We ran DSH on copper substituting for boron in zincblende boron phosphide (space group F-43m) (x_Cu = 3.7%) (remark: doubtful: the moment doesn't fit the electron count, so bands are partly filled on this k-mesh) and found that its calculated maximum gap around the Fermi energy is 0.747 eV, its calculated occupied-unoccupied gap is 0.000 eV, its net spin magnetization integrated over the cell is 0.750 μ_B and its maximum spin magnetic moment on a single atom is 0.132 μ_B. As measured, undoped BP (zinc blende, F-43m) has a band gap of 2.0 eV.
We ran HSE06 on CsCaAt3 (space group Cmcm, no. 63) and found that its calculated maximum gap around the Fermi energy is 3.602 eV and its calculated occupied-unoccupied gap is 3.602 eV.
We ran HSE06 on Ti substituting for Zn in chalcopyrite ZnGeAs2 (space group I-42d) (1 in 8) and found that its calculated maximum gap around the Fermi energy is 0.821 eV, its calculated occupied-unoccupied gap is 0.821 eV, its net spin magnetization integrated over the cell is 2 μ_B and its maximum spin magnetic moment on a single atom is 1.391 μ_B. In the lab, undoped ZnGeAs2 (I-42d) shows a band gap of 1.15 eV.
When Au substituting for Mo in wolframite-type NiMoO4 (space group P2/c) (1 in 4) is calculated with HISS (remark: not the ground state; doubtful), the calculated maximum gap around the Fermi energy is 1.827 eV. When undoped NiMoO4 (P2/c) is measured, the band gap is 1.7 eV (polycrystal, 295 K, optical reflectance edge).
We ran DD-PBE0 on the point defect Ru_V in cubic zirconium vanadate (space group Pa-3, no. 205) (sublattice concentration 1/8) (remark: doubtful) and found that its calculated maximum gap around the Fermi energy is 2.031 eV and its calculated occupied-unoccupied gap is 2.031 eV. As measured, undoped ZrV2O7 (Pa-3) has an optical gap of 2.05 eV (ceramic, 298 K, UV-vis absorption).
When KAlS2 (space group C2, no. 5) is calculated with HSE06, the calculated maximum gap around the Fermi energy is 4.382 eV and the calculated occupied-unoccupied gap is 4.382 eV.
When La substituting for Zr in ZrGeO4 (space group I41/a) (1 in 4) is calculated with DD-PBE0, the calculated maximum gap around the Fermi energy is 4.589 eV, the calculated occupied-unoccupied gap is 0.958 eV, the net spin magnetization integrated over the cell is 1 μ_B and the maximum spin magnetic moment on a single atom is 0.345 μ_B.
When a neutral O vacancy (site 2 of 5) in Y6TaNbO14 (space group C2/m) (44-atom cell) is calculated with r2SCAN, the calculated maximum gap around the Fermi energy is 2.365 eV and the calculated occupied-unoccupied gap is 1.251 eV.
We ran PBEsol on Pb substituting for Li in LiScTi2O6 (space group Pmc21) (1 in 4) and found that its calculated maximum gap around the Fermi energy is 1.968 eV and its calculated occupied-unoccupied gap is 0.000 eV.
We ran r²SCAN+D3(BJ) on BaAgTeF (space group P4/nmm, no. 129) and found that its calculated maximum gap around the Fermi energy is 2.130 eV and its calculated occupied-unoccupied gap is 2.130 eV.
We ran HSE06 on K4NaAt5 (space group R-3m, no. 166) and found that its calculated maximum gap around the Fermi energy is 3.725 eV and its calculated occupied-unoccupied gap is 3.725 eV.
We ran rev-vdW-DF2 on the point defect Se_Sb (site 2 of 2) in GaAlPSb (space group Pm, no. 6) (sublattice concentration 1/8) and found that its calculated maximum gap around the Fermi energy is 0.407 eV and its calculated occupied-unoccupied gap is 0.000 eV.
When the neutral point defect V_Mg (6-fold site) in Mg2CuTeO6 (space group P1, no. 1) (30-atom simulation cell) is calculated with r2SCAN (remark: doubtful), the calculated maximum gap around the Fermi energy is 0.869 eV.
We ran r2SCAN on the point defect As_Sb in Cs2PbSbH (space group P2_1/m, no. 11) (sublattice concentration 1/8) and found that its calculated maximum gap around the Fermi energy is 0.543 eV and its calculated occupied-unoccupied gap is 0.543 eV.
We ran HSE06+D3(BJ) on the point defect P_Ga in hexagonal gallium telluride (space group P6_3/mmc, no. 194) (6.25% P-doped) and found that its calculated maximum gap around the Fermi energy is 0.805 eV and its calculated occupied-unoccupied gap is 0.805 eV. Measurements on GaTe (P63/mmc) find a smallest direct gap of 1.45 eV (film, optical transmission).
We ran TASK on Al2PAs (space group C2) and found that its calculated maximum gap around the Fermi energy is 2.308 eV and its calculated occupied-unoccupied gap is 2.308 eV.
We ran r²SCAN0 on stannite Cu2HgGeS4 (space group I-42m, no. 121) and found that its calculated maximum gap around the Fermi energy is 1.922 eV and its calculated occupied-unoccupied gap is 1.922 eV. In experiments on Cu2HgGeS4 (high-temperature orthorhombic, Pmn21), the band gap is 1.6 eV.
We ran PBEsol on the point defect Te_I (3-fold site) in Cs2Li3I5 (space group C2/m, no. 12) (6.67% Te-doped) and found that its calculated maximum gap around the Fermi energy is 2.850 eV and its calculated occupied-unoccupied gap is 0.546 eV.
We ran DD-RSH-CAM on the point defect Mg_Na (site 3 of 3) in Na3InCl6 (space group R3, no. 146) (sublattice concentration 1/9) and found that its calculated maximum gap around the Fermi energy is 3.185 eV, its calculated occupied-unoccupied gap is 2.817 eV, its net spin magnetization integrated over the cell is 1 μ_B and its maximum spin magnetic moment on a single atom is 0.504 μ_B.
When the point defect Si_B (site 2 of 4) in B3P2As (space group Pmm2, no. 25) (sublattice concentration 1/12) is calculated with HSE06, the calculated maximum gap around the Fermi energy is 1.440 eV and the calculated occupied-unoccupied gap is 0.000 eV.
We ran HISS on the neutral point defect V_Cl in Fr2SiCl6 (space group Fm-3m, no. 225) (36-atom simulation cell) and found that its calculated maximum gap around the Fermi energy is 2.912 eV, its calculated occupied-unoccupied gap is 2.124 eV, its net spin magnetization integrated over the cell is 1 μ_B and its maximum spin magnetic moment on a single atom is 0.291 μ_B.
When Sb substituting for Ti in Tl3TiOF5 (space group P1) (1 in 4) is calculated with HSE06, the calculated maximum gap around the Fermi energy is 1.969 eV, the calculated occupied-unoccupied gap is 1.146 eV, the net spin magnetization integrated over the cell is 1 μ_B and the maximum spin magnetic moment on a single atom is 0.176 μ_B.
We ran HISS on the neutral point defect Al_Mg in a sheet of Mg2Al2S2Se3 (36-atom simulation cell) and found that its calculated maximum gap around the Fermi energy is 2.542 eV and its calculated occupied-unoccupied gap is 0.000 eV.
We ran PBEsol on the point defect Ga_Si (site 2 of 4) in Si7C2Ge5 (space group C2, no. 5) (14.3% Ga-doped) (remark: doubtful: the cell may not be fully relaxed) and found that its calculated maximum gap around the Fermi energy is 0.337 eV.
When Ga5P4Sb (space group R3m) is calculated with HSE06, the calculated maximum gap around the Fermi energy is 0.650 eV and the calculated occupied-unoccupied gap is 0.650 eV.
When the point defect Ge_Al in RbAlC2O6 (space group R-3, no. 148) (sublattice concentration 1/4) is calculated with DD-RSH-CAM, the calculated maximum gap around the Fermi energy is 4.407 eV, the calculated occupied-unoccupied gap is 3.531 eV, the net spin magnetization integrated over the cell is 1 μ_B and the maximum spin magnetic moment on a single atom is 0.337 μ_B.
We ran HSE06 on K2LiSb (space group Cmcm) and found that its calculated maximum gap around the Fermi energy is 1.364 eV and its calculated occupied-unoccupied gap is 1.364 eV.
When a neutral Sb-on-V antisite in V4Co5Sb5 (space group I-4) (28-atom cell) is calculated with PBE0, the calculated maximum gap around the Fermi energy is 1.865 eV and the calculated occupied-unoccupied gap is 1.865 eV.
We ran HSE06 on WO3 (space group P-421m) and found that its calculated maximum gap around the Fermi energy is 2.272 eV and its calculated occupied-unoccupied gap is 2.272 eV. In experiments on WO3 (P21/c), the band gap is 2.7 eV (indirect).
When the point defect Tl_Al in 3R-copper aluminum oxide (sublattice concentration 1/16) is calculated with HSE06, the calculated maximum gap around the Fermi energy is 3.033 eV and the calculated occupied-unoccupied gap is 3.033 eV.
We ran HSE06 on the neutral point defect V_Bi (7-fold site) in LiBi4Nb3O14 (space group C2/c, no. 15) (44-atom simulation cell) and found that its calculated maximum gap around the Fermi energy is 1.180 eV, its calculated occupied-unoccupied gap is 1.180 eV, its net spin magnetization integrated over the cell is 1 μ_B and its maximum spin magnetic moment on a single atom is 0.217 μ_B. When undoped LiBi4Nb3O14 (C2/c) is measured, the band gap is 3.0 eV (UV-visible spectra).
We ran HSE06 on MgPbSnS3 (space group P3m1, no. 156) and found that its calculated maximum gap around the Fermi energy is 0.583 eV and its calculated occupied-unoccupied gap is 0.583 eV.